GFN1-xTB (tight binding) gives InGa3N3As (space group Cm) a mean atomic volume of 15.8 Å3/atom.
r2SCAN+rVV10+SOC predicts that Pt3Te4Se2 (space group R3, rhombohedral) has a mean atomic volume of 23.7 Å3/atom.
HSE06 gives Ra3CaO4 (space group Cmmm) a mean atomic volume of 21.0 Å3/atom.
HISS predicts that Cu2ZnGeTe4 (space group I-42m, tetragonal) (-1.5% uniaxial strain along [100]) has a mean atomic volume of 27.0 Å3/atom.
Measurements on CaH2 (Pnma) find a volume of 12.23 Å³/atom (293 K, diffraction). LDA gives orthorhombic calcium dihydride a mean atomic volume of 11.0 Å3/atom.
PET-OMat-S (machine-learned potential) predicts that Ta10NiIr (space group P-1, triclinic) has a mean atomic volume of 17.3 Å3/atom.
MACE-MPA-0 (machine-learned potential) predicts that SrTiPd2Al (space group I-4m2, tetragonal) has a mean atomic volume of 20.7 Å3/atom.
r2SCAN predicts that Co3Ge2 (space group R-3m, rhombohedral) has a mean atomic volume of 13.0 Å3/atom.
mBEEF predicts that chalcopyrite zinc silicon nitride (+1% biaxial strain in the (110) plane) has a mean atomic volume of 10.4 Å3/atom.
PET-OMAD-S (machine-learned potential) gives magnesium tin nitride (MgSnN2) (space group P3m1, trigonal) a mean atomic volume of 14.0 Å3/atom.
PET-MAD-S 1.6 (machine-learned potential) gives CsAgF5 (space group C2/m, monoclinic) a mean atomic volume of 17.6 Å3/atom.
rigid-ion Morse (force field) gives Ca3Zn5O8 (space group P3m1, trigonal) a mean atomic volume of 14.0 Å3/atom.
r2SCAN+rVV10 predicts that nickel thiogallate (NiGa2S4) (space group C2/m, monoclinic) (-3% uniaxial strain along [010]) has a mean atomic volume of 19.1 Å3/atom.
MS0 gives CsRbAl2S4 (space group C2, monoclinic) a mean atomic volume of 30.7 Å3/atom.
r2SCAN gives Sc2Ni2Ge (space group Immm, orthorhombic) (+3% biaxial strain in the (010) plane) a mean atomic volume of 16.3 Å3/atom.
r2SCAN+D3(BJ) gives Zn6SSe5 (space group P3m1, trigonal) a mean atomic volume of 21.9 Å3/atom.